Computed values

According to DFT (PBEsol), YPo (P63/mmc) has a bulk modulus B0 of 58 GPa.

In experiments on unstrained Ga2O3 (β, monoclinic, C2/m), the smallest direct gap is 4.76 eV. According to HSE06+D3(BJ), Ga2O3 (Pnma) (+1.5% uniaxial strain along [100]) has a calculated Eg (direct) of 3.452 eV.

According to DFT (r2SCAN), CoPd2 (C2/m) (spins alternating (010) planes) has a volume of 14.0 A^3/atom.

According to hybrid DFT (HSE06), Ge3PbSi4Y6 (P1) (-4.5% biaxial strain in the (001) plane) has a calculated band gap Eg of 0.00 eV.

At the HSE06+BSE level, CsScMgF6 (P312) shows a binding energy Eb of the lowest-energy direct exciton of 3.435 eV, a spectral position of the lowest-energy bright exciton of 6.148 eV and a refractive index at 589 nm including excitonic effects of 1.492.

At the OFR2 level, AgScSe2 (P42/m) shows an electron effective mass of 1.24 m₀.

According to DFT (PBEsol), NbNi7 (Fm-3m) (remark: without LO-TO splitting) has a highest-frequency Γ mode without LO–TO splitting of 286 1/cm.

At the WC level, CrNi2Rh (F222) (+2.4% biaxial strain in the (001) plane) shows a net magnetization of 0.00 Bohr magnetons per atom.

At the DFT-LDA level, AgAlSe2SiTe2 (P1) shows a calculated band gap Eg of 1.38 eV.

At the PET-OMat-S (machine-learned potential) level, As2Cr (Pa-3) shows a shear modulus (VRH average) of 5.74 GPa, an E_Hill of 16.86 GPa, an E − E(C2/m) of 175.1 meV atom⁻¹, a Poisson's ratio from the Hill-averaged bulk and shear moduli of 0.469, a vL (polycrystal) of 4.116 km/s and an aggregate shear-wave velocity VS of 0.989 km/s.

According to PBE+U, KO6VW (Ima2) has a formation energy from the elements of -2.31 eV/atom.

At the hybrid DFT (HSE06) level, U3O8 (P-31m) shows a largest atomic spin magnetic moment of 0.908 μ_B.

At the mBEEF level, Ca2BiNbO6 (C2/m) (-1% uniaxial strain along [010]) shows a hole conductivity effective mass (directional harmonic mean) of 0.513 m₀.

At the MGGAC level, urea (CH4N2O) (P-421m) (at 3 GPa) shows an electron effective mass of 0.74 m₀.

At the hybrid DFT (HSE06) level, AlGaOSc6 (P4/nmm) shows a near-Fermi-level density of states (DOS, window half-width ≈ 0.4 eV) of 0.810 states/eV per atom.

According to DFT (PBEsol), AuBa2FO2 (R-3m) has a C33 of 43.15 GPa, a C44 of 11.14 GPa, a Poisson's ratio from the Hill-averaged bulk and shear moduli of 0.392, a vL (polycrystal) of 3.064 km/s, an aggregate shear-wave velocity VS of 1.290 km/s and a Debye temperature ΘD from the average sound velocity of 155.3 K.

According to MACE-MPA-0 (machine-learned potential), Fe8MnNiPd2 (Pmm2) (+1.2% uniaxial strain along [001]) has a volume of 12.4 A^3/atom.

At the EAM (force field) level, AgAuMo16 (C2/m) (+0.8% uniaxial strain along [100]) shows an E(ε) − E(0) of 0.876 meV atom⁻¹ and a longitudinal stress in uniaxial tension (+) or compression (−) of 2.172 GPa.

According to PET-OMat-S (machine-learned potential), LuCoAl4 (Cmcm) has a formation energy from the elements of -0.47 eV/atom.

According to r²SCAN+D3(BJ), 6R-TaS2 (R3m) (-2.4% uniaxial strain along [1-100]) has a calculated band gap Eg of 0.00 eV.

Measurements on MoNiO4 (C2/m) at ambient pressure find an ordered moment of 1.45 μB (for Ni, 1.5 K, neutron powder diffraction). According to PBEsol+U, wolframite-type MoNiO4 (at 5 GPa) has a largest atomic spin magnetic moment of 1.711 μ_B.

At the DFT (PBEsol) level, ordered CuCo2Sn0.75Si0.25 (R-3m) (at 4 GPa) shows a near-EF spin polarization of -3.21 % and a largest atomic spin magnetic moment of 0.179 μ_B.

As measured, Nb2O5 (phase not stated) has a band gap of 3.48 eV. At the BEEF-vdW level, N-Nb2O5 (C2/m) shows a calculated band gap Eg of 1.99 eV.

According to r²SCAN+D3(BJ), O2S (Aea2) (at 1.5 GPa) has an electron effective mass of 2.00 m₀.